Simulation summary

r²SCAN run on W4IrB4 [C2/m], (20-1) surface finished: workfunction = 4.4 eV
r²SCAN run on Sc3Ni [Pnma], (110) surface, no spin finished: surface energy σ = 1.5 J m⁻²
r²SCAN run on Pt8Ag [P-31m], (2-1-11) surface finished: surface energy σ = 1.6 J m⁻²
r²SCAN run on BaBeSiO2F4 [P2_1] finished: V/N = 14 Å³ per atom
r²SCAN run on CaBe13(100) surface [Fm-3c], another cut finished: surface energy σ = 2.0 J m⁻²
r2SCAN, of the electrons alone, at long wavelengths run on Sr2HfGeO6 [I4/m] finished: optical anisotropy Δn = 0.007, refr. index = 2.003
HSE06 run on Bi6ThTcO8(NO3)8 [Cm] finished: calculated minimum direct energy gap = 2.53 eV
HSE06 run on Al7Ge2P7 [R3m] finished: calculated minimum direct energy gap = 0.87 eV, calculated band gap with SOC = 0.83 eV
r²SCAN run on HgZn6O7 [R3] finished: electronic dielectric permittivity εel (r2SCAN meta-GGA) = 6.21
r²SCAN run on K4RuSb3F24(102) surface [Pmmm] finished: surface energy σ = 0.2 J m⁻²
r²SCAN run on Lu3Ti2Pt3 [P6_3/mcm], no spin finished: formation energy per atom = -1.0 eV per atom
PBEsol run on Ir2HfIn(210) surface [Fm-3m] finished: workfunction = 4.2 eV
rev-vdW-DF2 run on 3R-TaS2 [R3m] finished: V/N = 19 Å³ per atom [experiment: TaS2 (Fmm2): volume = 35.06 Å³/atom (diffraction)]
r²SCAN run on Nb3S5 [P4_2/n] finished: V/N = 19 Å³ per atom
r2SCAN+U run on AlVO4 [P-1] finished: total magnetic moment per atom = 0.0 μ_B/atom
r²SCAN run on Nb4Ru4Si7 [I4/mmm] finished: ρ_calc = 7.47 g/cm³, energy above the convex hull of competing phases = 61 meV atom⁻¹, E_coh = 6.20 eV per atom, density of states at the Fermi level = 0.61 per eV per atom
HSE06 run on CsGdO2 [R-3m] finished: V/N = 19 Å³ per atom
r²SCAN run on MgGeN2 [P-6] finished: total magnetic moment per atom = 0.0 μ_B/atom
r2SCAN+rVV10 run on MgCdSi2As4 [I-4] finished: V/N = 23 Å³ per atom
r²SCAN run on MgHgSi2N4(101) surface [I-4] (remark: may be polar) finished: surface energy σ = 2.1 J m⁻²
r²SCAN run on NiSn [C2/m] finished: total magnetic moment per atom = 0.0 μ_B/atom
r2SCAN+rVV10 run on Ba4SiTeSe [I2_12_12_1] finished: V/N = 37 Å³ per atom
r2SCAN+rVV10 run on K4LiMg2GaAs4 [I-42m] finished: V/N = 25 Å³ per atom
r2SCAN+rVV10 run on Cd2SiAs2Br2 [I-42d], (102) surface finished: VBM depth below vacuum = 4.7 eV